Within r2SCAN+rVV10, AlF3 [P6/mmm] is found to have a formation energy of -3.89 eV/atom. As measured, AlF3 (hexagonal, R-3c) has a formation enthalpy of -1504.1 kJ/mol, or -3.8972 eV/atom (298 K). the Σ11(113) grain boundary in copper with segregated zirconium was studied in DFT (PBE), where its work of separation equals 2.94 J/m², its segregation energy equals -0.609 eV per solute, its embrittling potency equals -0.233 eV per solute and its segregation energy of the least bound solute equals -0.609 eV. Rh/Ir(111) at +2% strain, 200 °C was studied in VASP (RPBE), where its d-band centre equals -1.72 eV, its lowest exchange energy with the second layer equals 0.01 eV, its CO adsorption energy equals -1.60 eV, its M-CO stretch of atop CO equals 482 cm⁻¹ and its C-O stretch of atop CO equals 2030 cm⁻¹. Within r2SCAN+rVV10, Na3BiS4 [P-421c] is found to have a formation energy of -0.80 eV/atom. Within our DFT code (PBEsol), Si: the Si(001) surface with 2 N and 2 H added, structure 09396e is found to have an energy from the start of -1.66 eV. Within r2SCAN+rVV10, ScInTe2 [P-3m1] is found to have a volume of 30.7 Å³/atom. Within r2SCAN meta-GGA, ZrSi2PoO8 [I-4m2] is found to have a density of 5.75 g/cm³, an energy above competing phases of 25 meV/atom and a cohesive energy of 6.04 eV/atom. V2MoO8 [Pmmn] was studied in r2SCAN+rVV10, where its volume equals 12.9 Å³/atom. Experimentally, V2MoO8 (Cmm2) has a volume of 13.18 Å³/atom (diffraction). the KAu3Sn3 (111) surface [Pmmn] was studied in r2SCAN meta-GGA, where its surface energy equals 0.51 J/m2. vacancy-ordered double perovskite Rb2TeCl6 was studied in r2SCAN+rVV10, where its volume equals 29.0 Å³/atom. Experiment gives it a volume of 29.77 Å³/atom (diffraction). Li2PtSb [F-43m] was studied in r2SCAN meta-GGA, where its net magnetic moment equals 0.00 μB/atom. Within our DFT code (r2SCAN), a solid solution of 40 mol% ZnSe in ZnTe, N-doped at a level of 10^20 cm⁻³, grown under hydrogen (10^0 bar, 500 °C, anion share 0) and thermally annealed at 450 °C is found to have a log10 of the holes per cm³ of 19.97, a log10 of the solubility per cm³ of 18.57 and a supersaturation of 0.221 eV.